{"compound": "orthorhombic AgYSi₂", "space_group": "Cmcm", "method": "r2SCAN meta-GGA", "imaginary dielectric function ε2 (interband only) at 3 eV": 16, "imaginary dielectric function ε2 (interband only) at 5 eV": 8.0}
{"compound": "monoclinic MnSc₃Si₃", "space_group": "C2/m", "method": "r2SCAN meta-GGA", "calculated band-gap energy [eV]": 0.00}
{"compound": "triclinic C₁₄H₂₀ClIrN₂S", "space_group": "P1̄", "method": "r2SCAN+rVV10", "volume per atom [Å³ per atom]": 9.1}
{"compound": "NiAu2F8", "space_group": "P21/c", "method": "r2SCAN+U", "Néel temperature TN [K]": 5.5, "mean-field critical temperature [K]": 9.3, "TCW [K]": -8.4, "magnon bandwidth W [meV]": 2.6, "spin-wave velocity along the fastest direction [km/s]": 2.2, "slowest magnon speed [km/s]": 0.30}
{"compound": "Ba2Fe2P2N", "space_group": "C2/m", "method": "r2SCAN meta-GGA", "ΔE to next VB (same spin) [eV]": 0.00}
{"compound": "tetragonal AlGa₂Sb₃", "space_group": "I4̄m2", "method": "r2SCAN+SOC", "energy separation between the VBM and the split-off band [eV]": 0.69, "spin splitting ΔEVB [meV]": 0.00, "spin splitting of the conduction band [meV]": 0.00, "CB spin-splitting coefficient α [eV Å]": 0.13}
{"compound": "orthorhombic Ga₅Pt₂Ba", "space_group": "Immm", "method": "r2SCAN meta-GGA", "electronic density of states at the Fermi level N(EF) [per eV per atom]": 0.27}
{"compound": "orthorhombic ZnPtY", "space_group": "Cmcm", "method": "r2SCAN meta-GGA", "formation enthalpy [eV per atom]": -1.01}
{"compound": "PdSn", "space_group": "Pnma", "method": "r2SCAN meta-GGA", "imaginary dielectric function ε2 (interband only) at 0.5 eV": 40, "imaginary dielectric function ε2 (interband only) at 0.75 eV": 34, "imaginary dielectric function ε2 (interband only) at 1 eV": 32, "imaginary dielectric function ε2 (interband only) at 1.25 eV": 26, "imaginary dielectric function ε2 (interband only) at 1.5 eV": 27, "imaginary dielectric function ε2 (interband only) at 2 eV": 24}
{"compound": "tetragonal Pd₂CaSb₂", "space_group": "P4/nmm", "method": "r2SCAN meta-GGA", "volume-specific absorption cross-section σ_abs/V of a small sphere in H₂O (400–700 nm) [μm²/μm³]": 28, "volume-specific absorption cross-section σ_abs/V of a small sphere in H₂O (700–1350 nm) [μm²/μm³]": 5.5}
{"compound": "PuBrCl2", "space_group": "Cc", "method": "r2SCAN+U", "occupied Cl 3p band centre relative to the VBM [eV]": -2.78}
{"compound": "triclinic MgPbGe₂Cl₈", "space_group": "P1̄", "method": "r2SCAN shifted to the HSE06 gap+SOC", "long-wavelength index of refraction": 1.99, "optical dielectric constant": 3.96, "refractive index at 589 nm": 2.06, "long-wavelength Δn": 0.077, "birefringence Δn at 589 nm": 0.084, "reciprocal dispersive power": 19}
{"compound": "Pt2SnBi", "space_group": "Pmmn", "method": "r2SCAN meta-GGA", "avg. Bader vol. (Pt) [Å^3]": 22.3, "avg. Bader vol. (Sn) [Å^3]": 18.2, "avg. Bader vol. (Bi) [Å^3]": 23.7}
{"compound": "triclinic Mn₂Li₆O₇", "space_group": "P1̄", "method": "r2SCAN+U", "number of electrons in occupied 3d states per Mn atom": 4.8, "occupied Mn 3d band centre relative to the VBM [eV]": -3.65, "number of electrons in occupied 2p states per O atom": 5.2, "occupied O 2p band centre relative to the VBM [eV]": -2.26}
{"compound": "monoclinic Mn₂Na₃Br₈", "space_group": "C2/m", "method": "r2SCAN+U+rVV10", "saturation magnetisation μ_0M_s [T]": 0.30, "spin polarization P at the Fermi energy [%]": 100}
{"compound": "cubic AuCo₄Se₈", "space_group": "F4̄3m", "method": "r2SCAN meta-GGA", "imaginary dielectric function ε2 (interband only) at 3 eV": 9.8, "imaginary dielectric function ε2 (interband only) at 5 eV": 4.8}
{"compound": "orthorhombic RuNd₃O₇", "space_group": "Amm2", "method": "HSE06 hybrid DFT", "remark": "4f levels left out", "calculated band-gap energy [eV]": 2.52}
{"compound": "tetragonal SnLaSr₂O", "space_group": "P4/mmm", "method": "r2SCAN+rVV10", "remark": "metallic, and in good metals electrons carry most of the heat", "K/μ": 1.50, "longitudinal speed of sound [km/s]": 4.44, "transverse sound velocity [km/s]": 2.64, "mean sound velocity vm [km/s]": 2.92, "θD [K]": 293, "minimal lattice thermal conductivity (k_min) [W/m-K]": 0.61}
{"compound": "orthorhombic AgSr₂Si₃", "space_group": "Fmmm", "method": "r2SCAN meta-GGA", "second-order elastic constant C11 [GPa]": 162, "second-order elastic constant C12 [GPa]": 23.0, "second-order elastic constant C13 [GPa]": 36.4, "second-order elastic constant C22 [GPa]": 95.4, "second-order elastic constant C23 [GPa]": 21.7, "second-order elastic constant C33 [GPa]": 164}
{"compound": "monoclinic Zn₂Pd₂La", "space_group": "C2/m", "method": "r2SCAN meta-GGA", "Vzz at the La nucleus [×10²¹ V/m²]": -9.98, "La quadrupolar asymmetry parameter ηQ": 0.18, "absolute value of eQV_zz/h at the lanthanum nucleus [MHz]": 49.7, "maximum lanthanum nuclear quadrupole resonance (NQR) frequency [MHz]": 10.6, "Vzz at the Pd nucleus [×10²¹ V/m²]": 10.1, "Pd quadrupolar asymmetry parameter ηQ": 0.18}
{"compound": "tetragonal RhNiCaAs₂", "space_group": "P4/nmm", "method": "r2SCAN meta-GGA", "imaginary dielectric function ε2 (interband only) at 3 eV": 9.4, "imaginary dielectric function ε2 (interband only) at 5 eV": 7.5}
{"compound": "tetragonal PtPd₆Rh", "space_group": "P4/mmm", "method": "r2SCAN meta-GGA", "optical dielectric constant (real part, 633 nm)": -20, "imaginary part of the dielectric function at 633 nm": 22}
{"compound": "orthorhombic SiO₂", "space_group": "Cmcm", "experiment": "SiO2 (P42/mnm): optical gap 8.75 eV (single crystal, 290 K, optical absorption threshold); SiO2 (phase not stated): band gap 9.0 eV (indirect)", "method": "HSE06 hybrid DFT", "calculated direct band gap [eV]": 7.26, "calculated band-gap energy (incl. SOC) [eV]": 7.26}
{"compound": "Ba4N2ClF", "space_group": "R-3m", "method": "r2SCAN+rVV10 shifted to the HSE06 gap", "long-wavelength index of refraction": 2.18, "optical dielectric constant": 4.77, "refractive index at 589 nm": 2.40, "long-wavelength Δn": 0.005, "birefringence Δn at 589 nm": 0.034, "lowest photon energy with direct absorption coefficient α_dir ≥ 1 μm⁻¹ [eV]": 2.14}